Simulation summary

[DFT (PBEsol)] orthorhombic FeSe2, +2.4% biaxial strain in the (100) plane: lattice constant a = 4.656 Å, b = 5.831 Å, lattice parameter c = 3.634 Å, density = 7.197 g/cc, mean nearest-neighbour distance = 2.368 Å, distance from iron to the closest atom in its first coordination shell = 2.368 Å; vs experiment: FeSe2 (Pnnm): a = 4.804, b = 5.784, c = 3.586 Å (diffraction, on the paper's own axes); unstrained FeSe2 (ferroselite, Pnnm): density 7.21 g/cm³
[MS2] In2AlP3 (I-4m2): mean atomic volume = 24 Å³/atom